Q: What does Boltzmann equation in r2SCAN give for Ga5Al3O12 (P1, triclinic) (temperature: 300)?
A: The average κL at 300 K (BTE, r2SCAN) is 17.07 W/(m K), the lowest directional κL at 300 K (r2SCAN) is 14.3 W/(m K), the r2SCAN Boltzmann-transport lattice thermal conductivity anisotropy (highest/lowest direction) at 300 K is 1.42, the r2SCAN BTE mode-averaged phonon linewidth normalized by frequency at 300 K is 1.02 % and the r2SCAN BTE coherent share of κ_lat at 300 K is 2.53 %.

Task: estimate the r2SCAN meta-GGA result for alpha-GaN (temperature: 500).
Answer: lattice thermal conductivity along the most conductive direction at 500 K (BTE, r2SCAN) 125.73 W/(m K), κL (avg., isotopically pure, 500 K, r2SCAN-BTE) 149.74 W/(m K), four-phonon (4ph) share of scattering among the phonons responsible for heat transport at 500 K from the Peierls–Boltzmann equation in r2SCAN 13.3 %, Λ50 at 500 K (phonon BTE, r2SCAN) 185.0 nm, r2SCAN-BTE κl ∥ a at 500 K 125.73 W/(m K) and phonon thermal conductivity along b at 500 K from r²SCAN Boltzmann transport calculations 125.73 W/(m K)

Task: estimate the phonons alone in r2SCAN, at 300 K result for Ti4Be5Si3 (P2).
Answer: electron MFP at 300 K (r²SCAN, incl. SOC correction if any) 11.5 nm and electron-phonon resistivity ρe-ph at T = 300 K 19.10 μΩ·cm

Q: What does r2SCAN+U+rVV10 give for Mg9MnO8(AsO4)2 (R-3m)?
A: The D_calc is 3.98 g/cm^3 and the signed distance to the hull of all other phases (positive above) is -18 meV per atom.

Q: What does DFT (PBEsol) give for Na2Zn15Al2 (R-3m)?
A: The incompressibility is 71 GPa.

Task: estimate the r2SCAN with the gap of G₀W₀@r2SCAN, with independent particles result for Bi6O6TeCl4 (I4/mmm, tetragonal) (gap: G0W0, wavelength: 248, period: 100, width: 30, height: 150).
Answer: n_film(248 nm) 3.00 and optical constant k of the film at 248 nm 1.42

Q: What does r2SCAN meta-GGA give for MgWO4 (C2/m) (gap: own, wavelength: 589, thickness: 500)?
A: The calculated energy of the absorption threshold above the fundamental gap is 0.52 eV, the calculated Kane parameter Ep for the transition across the lowest direct bandgap is 0.00 eV, the index of refraction at 589 nm is 2.08 and the Δn(589 nm) is 0.098.
Measurements on MgWO4 (P2/c) find a refractive index of 2.016 (at 1064 nm, middle principal value, prisms).

Q: What does DFT (PBEsol) give for YFe3IrAs12 (R-3, rhombohedral)?
A: The calculated direct band gap is 0.52 eV.

Task: estimate the r2SCAN meta-GGA result for a (10-12)-oriented YTiTaO6 surface (P-3, trigonal).
Answer: surface formation energy 0.90 J/m2

Q: What does r2SCAN meta-GGA give for MgAl2TiN4 (Pmn21, orthorhombic)?
A: The magnetic moment per atom is 0.00 μB per atom.

Task: estimate the r2SCAN meta-GGA result for the (110) surface of Li3Al (Pm-3m).
Answer: surface formation energy 0.52 J/m2

Q: What does HSE06 hybrid DFT give for InSnAsSe (P3m1, trigonal)?
A: The calculated direct band gap is 0.63 eV and the calculated band gap including spin-orbit coupling is 0.42 eV.

Q: What does r2SCAN meta-GGA give for a (10-10)-oriented Ti2W3Re2Os surface (R-3m, rhombohedral)?
A: The work function φ is 4.11 eV.

Q: What does r2SCAN+U give for a (103)-oriented TlCuO surface (I-4m2, tetragonal) (remark: may be polar)?
A: The surface formation energy is 0.33 J/m2.

Q: What does HSE06 hybrid DFT give for LaCuO2 (P63/mmc, hexagonal) (temperature: 300)?
A: The lattice thermal conductivity (LTC) along the highest-LTC direction, HSE06-BTE, 300 K is 19.45 W/(m K), the isotropic average of κl at 300 K in the absence of isotopic disorder (HSE06 Boltzmann transport calculation) is 15.59 W/(m K), the fractional four-phonon scattering rate Γ4/Γ_tot of heat-carrying phonons at 300 K from the HSE06 Boltzmann transport equation (BTE) is 9.1 %, the Λ at κ_cum/κL = 0.5 (HSE06 phonon BTE, 300 K) is 130.2 nm, the κL along a at 300 K (HSE06, BTE) is 13.55 W/(m K) and the lattice thermal conductivity κb at 300 K from HSE06 BTE calculations is 13.55 W/(m K).

Task: estimate the r2SCAN meta-GGA result for LaSiBO5 (P31, trigonal).
Answer: fraction of the positive contribution to thermal expansion canceled by modes with negative Grüneisen parameters at 300 K (r2SCAN) 2 % and direction-averaged CLTE at 300 K (full QHA with r2SCAN) 3.7 ppm/°C

Task: estimate the r2SCAN meta-GGA result for BiHfTi2O8 (P-42m, tetragonal).
Answer: volume 13.4 Å³ per atom

Task: estimate the r2SCAN+rVV10 result for KCu2Se2 (I4/mmm).
Answer: calculated energy gap 0.00 eV

Task: estimate the r2SCAN meta-GGA result for TiMo3N (P4/nmm, tetragonal).
Answer: incompressibility 263 GPa

Q: What does r2SCAN meta-GGA give for Mg2PdZnGe2 (P-4m2, tetragonal)?
A: The magnetic moment per atom is 0.00 μB per atom.

Q: What does r2SCAN meta-GGA give for Ru3V2O10 (P42/mnm, tetragonal)?
A: The modulus of elasticity in shear is 107 GPa and the elastic modulus (E) is 282 GPa.

Q: What does BSE on r2SCAN give for ZnN2O2F4 (C2/m, monoclinic)?
A: The N K-edge linear dichroism is 25.83 Mb and the energy of the first N K-edge peak below the conduction band minimum (BSE) is 6.2 eV.

Q: What does r2SCAN meta-GGA give for ScZr3N4 (Pm-3m)?
A: The heat of formation is -2.02 eV per atom.

Task: estimate the r2SCAN meta-GGA result for Zr2TiB6 (Pbam, orthorhombic).
Answer: volume 9.9 Å³ per atom

Task: estimate the r2SCAN+U+rVV10 result for VWO4 (Pc).
Answer: incompressibility 225 GPa

Q: What does strained cells' levels (r2SCAN, without spin-orbit coupling) give for NaSbTeSe (R3m) (temperature: 900, bands: hse06, carriers: holes, doping: 19)?
A: The hole deformation potential is 2.1 eV.

Q: What does the Boltzmann equation for a metal (on r2SCAN's electron-phonon coupling, with PBEsol's spin-orbit correction) give for Sc2SbAs (R-3m, rhombohedral) (spin-orbit: if heavy)?
A: The electron-phonon resistivity ρe-ph at T = 300 K is 19.09 μΩ·cm, the phonon-limited resistivity at 300 K along the most conductive direction (r2SCAN, with any spin-orbit correction) is 18.42 μΩ·cm, the ρ_max/ρ_min over directions (r2SCAN, SOC-corrected where applicable) is 1.12, the electron MFP at 300 K (r²SCAN, incl. SOC correction if any) is 23.3 nm, the τ_Drude (300 K, r2SCAN, SOC-corrected where applicable) is 34.5 fs and the 300 K resistivity of 8-nm-wide square nanowires from r2SCAN, corrected for spin-orbit interaction where applicable is 70.5 μΩ·cm.

Q: What does r2SCAN meta-GGA give for B22P3S4 (P-3m1, trigonal) (remark: without LO-TO splitting)?
A: The highest phonon wavenumber at q = 0 (without LO–TO splitting) is 1082 1/cm.

Task: estimate the r2SCAN meta-GGA result for Sr2CaHf2Ta2O12 (P1, triclinic).
Answer: D_calc 7.32 g/cm^3, signed distance to the hull of all other phases (positive above) 28 meV per atom and atomisation energy per atom 7.06 eV per atom

Q: What does r2SCAN meta-GGA give for BeAl2O4 (Fd-3m, cubic) (temperature: 300)?
A: The κph ∥ c (300 K, BTE, r2SCAN) is 35.00 W/(m K).
Measurements on BeAl2O4 (Pnma) find a thermal conductivity of 23 W/(m K) (single crystal, undoped).

Q: What does phonons at Γ and the response to a field (r2SCAN) give for Ga3PTe3 (Cc, monoclinic) (temperature: 900, bands: hse06, carriers: holes, doping: 19)?
A: The zero-frequency dielectric constant ε(0) given to AMSET is 13.4 and the effective energy of the polar optical phonons is 21 meV.

Q: What does r2SCAN meta-GGA give for TlPb2 (P-3m1)?
A: The incompressibility is 37 GPa.